Calculated properties

- BaLa2Co intermetallic [P-3m1]: DFT-PBEsol bulk modulus 22 GPa
- Li2BaSiSTe3 [Cm]: DFT (LDA) hole mass (harmonic mean over directions) 0.536 m_e
- titanium oxide (Ti5O2) [C2/c]: SOGGA density of states within about 0.4 eV of the Fermi level 0.670 states/eV per atom
- CoPt2Cu2 [R3m]: MACE-MPA-0 (machine-learned potential) shear modulus (Hill average) 71.68 GPa, Young's modulus (Hill average) 191.1 GPa, elastic constant C11 328.3 GPa, elastic constant C12 148.4 GPa, elastic constant C13 117.0 GPa, elastic constant C33 301.0 GPa
- lanthanum silver oxide (LaAg2O4) [I4_1/a], neutral interstitial helium, pure-element reservoirs, 28-atom supercell: r2SCAN+D3(BJ) formation energy 2.10 eV
- Y2AgSn intermetallic [P4/mmm], copper substitutional on silver, substituted fraction x = 1/8: DFT-r2SCAN substitution energy 0.16 eV
- BSe [R3m], sheet, 4 layers: PBEsol+D3(BJ) ionization potential 4.83 eV
- Ga2O3 [Pbcn], (100) surface, 11.0 Å film: HISS electron affinity 3.07 eV [measured: Ga2O3 (C2/m): electron affinity = 4 eV (single crystal, (100) face, photoemission spectroscopy)]
- ScFe8Al3 [P3m1], neutral Fe vacancy (site 1 of 4), 36-atom cell: DFT-r2SCAN mean outward shift of the defect site's first shell of neighbours -0.055 Å, largest shift of a host atom 0.102 Å
- rubidium nickel bromide (Rb2NiBr5) [I4mm], cesium substitutional on rubidium, substituted fraction x = 1/8: DFT-PBEsol net spin moment of the cell 4 μB, largest spin moment on one atom 0.652 μB
- rock-salt AsIn [Fm-3m], (110)-oriented surface, 4.0 Å thin film: DFT-PBEsol work function 4.69 eV [measured: AsIn (F-43m): work function = 4.9 eV (single crystal, (110) face, cleaved facet)]
- TaIrNiZn [I-4m2]: DFT-PBEsol formation energy -0.42 eV/atom
- Ta5Te2 [I4/mmm], sheet, 2 layers: HSE06+D3(BJ) density of states within about 0.2 eV of the Fermi level 0.432 states/eV per atom
- CaY2Cu intermetallic [P4/mmm]: PET-OMAD-S (machine-learned potential) shear modulus (Hill average) 22.17 GPa, Young's modulus (Hill average) 55.92 GPa, elastic constant C11 78.59 GPa, elastic constant C12 22.09 GPa, elastic constant C13 23.65 GPa, elastic constant C33 58.29 GPa
- cesium lanthanum telluride (CsLaTe2) [R3m], (11-20)-oriented surface, 9.3 Å thin film: DFT-r2SCAN computed band gap 2.10 eV
- barium tantalum tin oxide (Ba3TaSn2O9) [P2/m]: DFT (LDA) (remark: doubtful: the average over energy may be far from the value at the Fermi level itself, and can even change the other way) density of states within about 0.4 eV of the Fermi level 0.077 states/eV per atom